Computed values

Al2MgO4 spinel in No. 227 was studied in rigid-ion Morse (force field), where its volume equals 9.4 Å³ per atom. Experimentally, it has a volume of 9.42 Å³/atom (diffraction). hexagonal diamond Si in No. 194 (at 2 GPa) was studied in PET-MAD-S 1.6 (machine-learned potential), where its volume equals 19.8 Å³ per atom. In experiments on Si (Fd-3m) at ambient pressure, the volume is 20.02 Å³/atom (300 K, diffraction). Within PBEsol, NaNCO in R3m (at 4 GPa) is found to have a volume of 12.6 Å³ per atom. Experimentally, NaNCO (R3m) at ambient pressure has a volume of 13.93 Å³/atom (diffraction). Within revPBE+D3, fluorite-type SrCl2 in No. 225 is found to have a volume of 29.6 Å³ per atom. As measured, it has a volume of 28.23 Å³/atom (diffraction). Within PBEsol, half-Heusler NiYSb (biaxial ε∥ = +1.2%, (001) plane) is found to have a volume of 20.9 Å³ per atom. In experiments on unstrained NiYSb (F-43m), the volume is 20.96 Å³/atom (diffraction). Within LDA, AlAg2Ti in No. 99 is found to have a volume of 15.7 Å³ per atom. Within PW91, Al3CuCo in No. 156 is found to have a volume of 14.4 Å³ per atom. ordered In0.5Ga0.5P0.5As0.5 in No. 160 was studied in PET-OMAD-S (machine-learned potential), where its volume equals 24.1 Å³ per atom. GaAlN2 in R-3m (+1.6% uniaxial strain along [0001]) was studied in PBEsol, where its volume equals 9.0 Å³ per atom. LiC in No. 71 (biaxial ε∥ = +0.8%, (001) plane) was studied in PBEsol, where its volume equals 11.5 Å³ per atom. Measurements on unstrained LiC (Immm) find a volume of 11.99 Å³/atom (diffraction). RuLaSi in No. 129 was studied in r2SCAN, where its volume equals 21.6 Å³ per atom. Measurements on it find a volume of 20.92 Å³/atom (diffraction). Within PET-OMAD-S (machine-learned potential), beta-SrSi2 in No. 141 is found to have a volume of 22.0 Å³ per atom. In the lab, it shows a volume of 22.63 Å³/atom (diffraction). Zn2STe in R3m (-1% uniaxial strain along [0001]) was studied in Stillinger-Weber (force field), where its volume equals 24.1 Å³ per atom. SnAuLi2 in No. 216 was studied in PBEsol, where its volume equals 16.7 Å³ per atom. In experiments on it, the volume is 16.68 Å³/atom (diffraction). B2PSb in No. 115 (at 8 GPa) was studied in LDA, where its volume equals 13.4 Å³ per atom. Within r2SCAN, ordered Hf0.75Ti0.25N in No. 221 is found to have a volume of 11.2 Å³ per atom.